First-principles data

Measurements on unstrained AlN (wurtzite, P63mc) find a band gap of 6.2 eV (298 K). At the revPBE+D3(BJ) level, wurtzite AlN [P63mc] (using the GaN cell parameters) shows a calculated energy gap of 3.65 eV. According to MACE-MPA-0 (machine-learned potential), Co2Cu3 [R-3m] has a lowest ω_opt(Γ) (< 0 if imaginary) of 71.50 cm-1. At the LDA level, W2MoCrN4 [P3m1] (remark: doubtful) shows an electronic DOS in a window of about ±0.2 eV centered on the Fermi energy of 0.477 states/eV per atom. According to SevenNet-l3i5 (machine-learned potential), ordered Hf1.5Zr1.5Al3C5 [P-3m1] has a ΔE_f of -0.62 eV atom⁻¹. According to LDA, InCu3 [P-3m1] (at a pressure of 4 GPa) has a relative volume variation of -2.987 %. According to r2SCAN, GaAlNAs [P3m1] (-1% biaxial strain in the (0001) plane) has a calculated energy gap of 0.00 eV. According to WC, an ultrathin sheet of SnO has an E_vac − E_CBM of 3.01 eV. At the LDA level, Zr6HfCN6 [Cm] ((100) in-plane biaxial strain of +1.5%) shows a first-shell Hf bond distance (max.) of 2.301 Å and a lattice strain Δd/d_0 of the (100) planes of -0.798 %. According to PBEsol, ordered Sn0.5Si0.5O2 [Cmmm] ((001) in-plane biaxial strain of -2%) (remark: without LO-TO splitting) has a top zone-centre optical mode of 868 cm-1. At the LDA level, TiMg2GeO6 [R3] (uniaxial [0001] strain of +1%) shows a conduction-band effective mass of 1.37 m_e. In the lab, Sb (R-3m) shows a bulk modulus of 41.1 GPa (298 K). At the r²SCAN+rVV10 level, simple cubic Sb shows a bulk modulus B_0 of 63 GPa. At the PBE level, ordered Na0.75Li0.25S [P-3m1] (remark: doubtful) shows a hole eff. mass (directional harmonic avg.) of 1.347 m_e. At the PBE level, MgBaTe2O7 [Ama2] (uniaxial [100] strain of +3%) shows an E_strained − E_unstrained of 6.897 meV per atom and a uniaxial stress (+ tensile, − compressive) of 5.100 GPa. According to BLYP, CuPbK2Br6 [Fm-3m] (remark: doubtful) has an electronic DOS in a window of about ±0.2 eV centered on the Fermi energy of 0.219 states/eV per atom. According to MACE-MPA-0 (machine-learned potential), CrMo2Ta3N6 [P3m1] ((0001) in-plane biaxial strain of -0.5%) has an E_strained − E_unstrained of 1.073 meV per atom and a mean in-plane normal stress in the tension-positive convention of -3.364 GPa. At the PBE level, NaSrIn3P4 [P-43m] shows a V/N of 28.4 Å³ per atom. According to PBE, Al2Mo [I4/mmm] has an elastic stiffness c44 of 79.75 GPa. At the PBE level, Ag8LuCsSb4 [C2/m] shows an average distance from the Cs site to its 12 nearest neighbors of 3.625 Å. According to PBE, Al2NP [P3m1] ((0001) in-plane biaxial strain of +2.4%) has a V/N of 16.0 Å³ per atom. According to PBE, HfSiC2 [R3m] (+1.5% uniaxial strain along [1-100]) has a hole eff. mass (directional harmonic avg.) of 1.079 m_e, an E_strained − E_unstrained of 2.189 meV per atom and a uniaxial stress (+ tensile, − compressive) of 3.548 GPa. According to Stillinger-Weber (force field), ordered CdSe0.5S0.5 [P-4m2] (under biaxial strain of +1.5% in the (001) plane, other dimensions fixed) (remark: without LO-TO splitting) has a top zone-centre optical mode of 361 cm-1. Experimentally, In4Ba5S7Te4 (Imm2) has a = 4.376, b = 39.11, c = 7.345 Å (293 K, diffraction, on the paper's own axes). At the PBEsol level, In4Ba5S7Te4 [Imm2] ((001) in-plane biaxial strain of +2%) shows a lattice parameter along the a axis of 4.445 Å, a b lattice parameter of 39.48 Å, a unit cell dimension c of 7.177 Å, a density of 4.960 g cm⁻³, a mean NN distance of 2.708 Å and a shortest In–neighbor distance in the first coordination shell of 2.434 Å. At the PET-OMAD-S (machine-learned potential) level, IrNiGe2 [Pmn21] (+3% biaxial strain in the (001) plane) shows an E_strained − E_unstrained of 16.65 meV per atom and a mean in-plane normal stress in the tension-positive convention of 6.014 GPa. At the PBEsol level, Hg6S3SeTe2 [P3m1] shows a density of 7.791 g cm⁻³, a mean NN distance of 2.610 Å, a lattice parameter along the a axis of 4.337 Å, a unit cell dimension c of 21.38 Å and an average distance from the Hg site to its 4 nearest neighbors of 2.666 Å.